Calculated properties

[DFT-r2SCAN] β-tin elemental silicon [I41/amd, No. 141]: near-Fermi-level density of states (DOS, window half-width ≈ 0.2 eV) = 0.337 states/eV per atom, ⟨vF⟩ = 13.11 10⁵ m/s
[DFT-PBE] boron carbide (B13C2), ε_biax = +1.5% in the (10-10) plane, all other strains zero: theoretical Eg = 0.0 eV
[DFT-PBE] La1 O4 Pb1 Sc1 [I4mm, No. 107]: electron effective mass = 0.49 m₀
[DFT-PBEsol] ThGeO4 [I41/a], +0.75% biaxial strain in the (001) plane: volume per atom = 13 Å³ per atom [measured: unstrained ThGeO4 (I41/amd): volume = 14.24 Å³/atom (diffraction)]
[DFT-PBEsol] rhombohedral moly disulfide, (0001) in-plane biaxial strain of -1%: electron effective mass = 0.56 m₀ [measured: MoS2 (P63/mmc): electron mass = 0.85 m_e (approximate, electron-doped surface layer, density of order 1e13 cm-2, ARPES)]
[DFT (LDA)] C1 Si1 Ta1 V1 [R3m, No. 160], uniaxial [0001] strain of -2%: theoretical Eg = 0.0 eV
[DFT-HSE06] Hf1 Se4 Sn1, freestanding sheet (remark: doubtful: the step to a band edge, which was taken from another method's bands, may not hold here): IP = 6.2 eV
[DFT-PBE] Ge2 Ta1 V1 [R-3m, No. 166]: net spin moment = 0.2 Bohr magnetons per atom
[PBE+D3(BJ)] ordered Ba0.25Ca0.75O [C2/m, No. 12], (010) in-plane biaxial strain of -0.75%: elastic strain energy = 1.034 meV atom⁻¹, mean biaxial stress (tension positive) = -1.403 GPa
[MACE-MPA-0 (machine-learned potential)] Sr2RuFeO6 [Fm-3m]: volume per atom = 13 Å³ per atom
[DFT-PBEsol] LiNb2O5 [Pnma] (remark: doubtful: a missing or small moment may come from starting with too little spin, or none): near-Fermi-level density of states (DOS, window half-width ≈ 0.4 eV) = 0.425 states/eV per atom
[PET-OMAD-S+D3(BJ) (machine-learned potential)] Sn3GeS4Se4 [P-3m1]: incompressibility = 44 GPa
[DFT-PBEsol] As3 Bi1 Ga12 P6 Sb2 [P1, No. 1]: volume per atom = 23 Å³ per atom
[DFT-PBEsol] Ge1 N4 Si2 [P21/m, No. 11], uniaxial [010] strain of +1%: electron effective mass = 0.42 m₀
[GLLB-SC] MgAgAs-type TiPtGe, (001) in-plane biaxial strain of -0.8%: theoretical Eg = 1.4 eV
[GFN1-xTB (tight binding)] Ge3C [P3m1], -1.2% biaxial strain in the (10-10) plane: near-Fermi-level density of states (DOS, window half-width ≈ 0.2 eV) = 0.083 states/eV per atom, elastic strain energy = 2.588 meV atom⁻¹, mean biaxial stress (tension positive) = -1.766 GPa
[DFT (LDA)] tetragonal copper tetraiodomercurate, (100) in-plane biaxial strain of +2.4%: volume per atom = 30 Å³ per atom [measured: unstrained Cu2HgI4 (I-42m): volume = 32.45 Å³/atom (diffraction)]
[DFT-PBE] ε-Ag3Sn [Pmmn, No. 59], uniaxial [001] strain of -1.6%: cell parameter a = 4.906 Å, b = 6.148 Å, unit cell dimension c = 5.136 Å, density = 9.484 g/cc, average nearest-neighbor distance = 2.958 Å, shortest Sn–neighbor distance in the first coordination shell = 2.969 Å [measured: Ag3Sn (Pmmn): a = 4.78, b = 5.968, c = 5.184 Å (diffraction, on the paper's own axes); unstrained Ag3Sn (Cu3Ti type (oP8), Pmmn): density = 9.93 g/cm³]
[DFT-r2SCAN] ordered ScTa0.5Nb0.5O4 [I-4, No. 82], (001) in-plane biaxial strain of -1%: cell parameter a = 4.945 Å, unit cell dimension c = 10.55 Å, density = 6.331 g/cc, average nearest-neighbor distance = 1.925 Å, shortest Ta–neighbor distance in the first coordination shell = 1.886 Å, longest Ta bond length in the first coordination shell = 1.886 Å
[GLLB-SC] β-quartz silicon(IV) oxide, uniaxial [1-100] strain of +1.5%: electron effective mass = 0.56 m₀ [measured: SiO2 (amorphous): electron mass = 0.5 m_e (film, tunnelling effective mass, thermally grown thin oxide, Fowler-Nordheim tunnelling)]
[PET-MAD-S 1.6 (machine-learned potential)] B3 hafnium(III) nitride, (001) in-plane biaxial strain of +1.2%: elastic strain energy = 3.263 meV atom⁻¹, mean biaxial stress (tension positive) = 2.908 GPa
[DFT-r2SCAN] Au1 Cu2 Sn3 [Cm, No. 8], ε_biax = +1.5% in the (001) plane, all other strains zero: near-Fermi-level density of states (DOS, window half-width ≈ 0.4 eV) = 0.356 states/eV per atom, elastic strain energy = 5.235 meV atom⁻¹, mean biaxial stress (tension positive) = 2.695 GPa
[optB86b-vdW] C2 Ta1 V1 [P4/mmm, No. 123]: volume per atom = 10 Å³ per atom
[DFT-PBE] Ni3 Sn4 [C2/m, No. 12], at 6 GPa: volume per atom = 17 Å³ per atom [measured: Ni3 Sn4 (C2/m) at ambient pressure: volume = 17.86 Å³/atom (diffraction)]
[DFT-PBE] Fe5 Ni2 [C2/m, No. 12], (001) in-plane biaxial strain of +1.2%: near-Fermi-level density of states (DOS, window half-width ≈ 0.2 eV) = 1.011 states/eV per atom, spin polarisation near the Fermi level = -54.46 %, largest atomic spin magnetic moment = 2.680 μ_B, elastic strain energy = 3.255 meV atom⁻¹, mean biaxial stress (tension positive) = 3.966 GPa
[HSE06@PBE] WMo3S8 [P-6m2], -1.5% uniaxial strain along [11-20]: theoretical minimum vertical band gap = 2.338 eV
[PET-MAD-S 1.6 (machine-learned potential)] Bi1 Sb1 Te4 Tl2 [C2/m, No. 12] (remark: without LO-TO splitting): highest-frequency Γ mode without LO–TO splitting = 130 cm-1
[r²SCAN+rVV10] boron monoarsenide (BAs) [P63/mmc, No. 194], uniaxial [11-20] strain of +4.5%: minimum optical phonon frequency ω_min at the Γ point (imaginary modes negative) = 30.04 cm-1
[rSCAN] Hf2Cr3N5 [I4/mmm] (remark: not the ground state): theoretical Eg = 0.0 eV
[DFT-PBEsol] ordered PbZr0.5Ti0.5O3 [Imm2, No. 44] (remark: without LO-TO splitting): highest-frequency Γ mode without LO–TO splitting = 798 cm-1
[DFT-PBE] ordered PbHf0.5Ti0.5O3 [I4/m, No. 87], (001) in-plane biaxial strain of -1.5%: elastic strain energy = 5.421 meV atom⁻¹, mean biaxial stress (tension positive) = -4.226 GPa
[MACE-MPA-0+D3(BJ) (machine-learned potential)] NaBiO3 [R3c]: shear modulus (VRH average) = 45.83 GPa, Hill-averaged Young's modulus = 119.2 GPa, elastic tensor component C11 = 167.4 GPa, elastic tensor component C12 = 73.85 GPa, elastic tensor component C13 = 71.39 GPa, elastic tensor component C33 = 133.5 GPa